{"compound": "BaAl2As2O7", "space_group": "R32", "method": "r²SCAN", "average volume per atom [Å³ per atom]": 16.4}
{"compound": "CaRbI3", "space_group": "Pnma, no. 62", "method": "r²SCAN", "average volume per atom [Å³ per atom]": 42.6}
{"compound": "thallium bismuth telluride", "space_group": "R-3m, no. 166", "method": "r²SCAN+rVV10", "average volume per atom [Å³ per atom]": 34.7}
{"compound": "MoTa4C4", "space_group": "I4/m, no. 87", "method": "r²SCAN", "average volume per atom [Å³ per atom]": 11.9}
{"compound": "TlSr2YCu2O7", "space_group": "P4/mmm", "method": "r²SCAN", "average volume per atom [Å³ per atom]": 13.2}
{"compound": "Cd2ZnO3", "space_group": "Imm2", "method": "r²SCAN", "average volume per atom [Å³ per atom]": 14.6}
{"compound": "sulvanite-type Cu3TaSe4", "space_group": "P-43m", "method": "r²SCAN+rVV10", "average volume per atom [Å³ per atom]": 22.1}
{"compound": "Ba3P6O6N8", "space_group": "P-3, no. 147", "measured": "volume = 13.03 Å³/atom (297 K, diffraction)", "method": "r²SCAN", "average volume per atom [Å³ per atom]": 13.1}